According to rev-vdW-DF2, CoNiGeSi in Pmm2 (remark: doubtful: it relaxed to a cell whose proportions differ from the given one's by over 8%) has a volume per atom of 12.1 Å^3/atom.

At the PBEsol level, ordered Rb<sub>0.4</sub>K<sub>0.6</sub>Cl in C2/m (+1% biaxial strain in the (001) plane) shows an effective mass of electrons of 0.38 mₑ.

According to PBEsol, a two-dimensional crystal of Hf<sub>3</sub>S<sub>4</sub>Se<sub>2</sub> has an electron affinity χ of 5.11 eV.

At the r2SCAN level, ordered Cd<sub>0.5</sub>Zn<sub>0.5</sub>Te in P3m1 shows a calculated energy gap of 1.22 eV.

According to PET-OMAD-S (machine-learned potential), LiVO2 in R-3m (-3% uniaxial strain along [0001], other dimensions held) (remark: without LO-TO splitting) has a highest Γ-point phonon frequency of 623 cm⁻¹.

According to rev-vdW-DF2, In<sub>2</sub>VPO<sub>8</sub> in Amm2 (+2.4% biaxial strain in the (001) plane) has a harmonic mean of the directional hole effective masses of 1.642 mₑ, an energy relative to the unstrained structure of 8.819 meV atom⁻¹ and an avg. in-plane stress (+ = tension) of 4.360 GPa.

According to r2SCAN, antifluorite magnesium germanide has a volume per atom of 21.5 Å^3/atom.

At the HSE06 level, Ba<sub>3</sub>ZrTi<sub>2</sub>O<sub>9</sub> in Pmm2 (at 16 GPa) shows a calculated direct band gap of 3.701 eV.

At the PET-OMat-S (machine-learned potential) level, RuRh4Al5 in P4/m shows a shear modulus (VRH average) of 113.5 GPa, an aggregate Young's modulus Y (VRH) of 284.7 GPa, an elastic constant C<sub>11</sub> of 345.6 GPa, an elastic constant C<sub>12</sub> of 119.7 GPa, an elastic constant C<sub>13</sub> of 114.9 GPa and an elastic constant C<sub>33</sub> of 347.9 GPa.

At the GFN1-xTB (tight binding) level, HfTi3O8 in Cm (remark: doubtful) shows a harmonic mean of the directional hole effective masses of 3.286 mₑ.

At the PBE level, Na4Cl3Br in I4/mmm (-0.75% biaxial strain in the (100) plane) (remark: without LO-TO splitting) shows a highest Γ-point phonon frequency of 193 cm⁻¹.

According to PBEsol, tetragonal perovskite barium titanate (+1% uniaxial strain along [001], other dimensions held) (remark: without LO-TO splitting) has a highest Γ-point phonon frequency of 535 cm⁻¹. Experiment gives unstrained BaTiO3 (P4mm) a highest zone-centre phonon of 515 cm⁻¹ (single crystal, Raman).

According to r2SCAN, AgGaO<sub>2</sub> (silver gallium oxide) in P4/mmm (remark: doubtful: it includes the strain energy of another functional's geometry) has a formation energy from the elements of -0.84 eV/atom.

According to r2SCAN, a two-dimensional crystal of InSe (indium monoselenide) (+1.6% uniaxial strain in its plane, at right angles to a shortest lattice vector, other dimensions held) has an electron affinity χ of 4.57 eV.

At the MACE-MPA-0+D3(BJ) (machine-learned potential) level, YSc<sub>4</sub>N<sub>5</sub> in Immm shows a formation energy from the elements of -2.03 eV/atom.

According to PBEsol, CaRuO<sub>3</sub> (calcium ruthenium trioxide) in I4/mcm (remark: doubtful: it includes the strain energy of another functional's geometry) has a formation energy from the elements of -1.86 eV/atom.

According to mBJ, HfSn<sub>3</sub>O<sub>8</sub> in Pm (+1.6% uniaxial strain along [100]) has a calculated direct band gap of 4.322 eV.

At the PET-OMat-S (machine-learned potential) level, AlAsO4 in I-4 shows a volume per atom of 17.0 Å^3/atom. Measurements on AlAsO4 (P3121) find a volume of 13.68 Å³/atom (diffraction).

According to LDA, ordered Ta<sub>0.5</sub>Nb<sub>0.5</sub>N in P2/m has a volume per atom of 10.4 Å^3/atom.

According to r2SCAN, SrSi<sub>6</sub>N<sub>8</sub> in Imm2 (-3% uniaxial strain along [001]) has a lattice parameter along the a axis of 7.925 Å, a cell length b of 9.335 Å, a cell length c of 4.668 Å, a ρ<sub>calc</sub> of 3.541 g/cc, a mean NN distance of 1.768 Å and a minimum first-shell distance around Si of 1.674 Å. In experiments on SrSi6N8 (Imm2), a = 7.855, b = 9.26, c = 4.801 Å (single crystal, single-crystal X-ray diffraction, on the paper's own axes).

According to PBEsol, K<sub>2</sub>PtC<sub>2</sub> in P-3m1 has a wavenumber of the lowest-lying optical phonon at the Brillouin zone centre (negative if imaginary) of 54.40 cm⁻¹.

At the PBE level, BaMnZn<sub>2</sub> in P4/mmm (spins ferromagnetic) shows a bulk modulus K of 44 GPa.

At the r2SCAN+D3(BJ) level, ordered Hg<sub>0.25</sub>Mg<sub>0.75</sub>S<sub>0.5</sub>Se<sub>0.5</sub> in P3m1 shows a volume per atom of 25.0 Å^3/atom.

According to PET-OMat-S (machine-learned potential), FeCo<sub>4</sub> in C2/m (+2% uniaxial strain along [100]) has a volume per atom of 11.2 Å^3/atom.

According to PBE, HfCo<sub>6</sub>Ge<sub>6</sub> in P6/mmm has a ρ<sub>calc</sub> of 9.322 g/cc, a mean NN distance of 2.456 Å, a lattice parameter along the a axis of 5.058 Å, a cell length c of 7.782 Å and a mean distance d<sub>avg</sub> of the 20 nearest atoms from the Hf site of 3.053 Å.

At the PBEsol level, LuYAl2O6 in P4/mmm (on the lattice of LaYAl2O6) shows an effective mass of electrons of 0.46 mₑ.

At the PBE level, Heusler AuAgZn<sub>2</sub> shows a DOS within ~0.2 eV of E<sub>F</sub> of 0.245 states/eV per atom, an average Fermi velocity of 14.12 10⁵ m/s, a shear modulus (VRH average) of 22.28 GPa, an aggregate Young's modulus Y (VRH) of 62.48 GPa, an elastic constant C<sub>11</sub> of 113.5 GPa and an elastic constant C<sub>12</sub> of 103.2 GPa.

At the LDA level, KAu<sub>5</sub> in P6/mmm shows a DOS within ~0.2 eV of E<sub>F</sub> of 0.202 states/eV per atom.

According to revTPSS, C in Fd-3m has a calculated direct band gap of 5.776 eV. When it is measured, the smallest direct gap is 7.4 eV (diamond, single crystal, 300 K, type IIa, optical).

At the TPSS level, Ta2ZrSi6 in C222 (remark: doubtful: it includes the strain energy of another functional's geometry) shows a formation energy from the elements of -0.56 eV/atom.

According to PBEsol, CuInPI in I212121 has a longest I–X distance (X = first-shell neighbor) of 3.002 Å.

According to PBEsol, InBNP in P3m1 (remark: without LO-TO splitting) has a highest Γ-point phonon frequency of 923 cm⁻¹.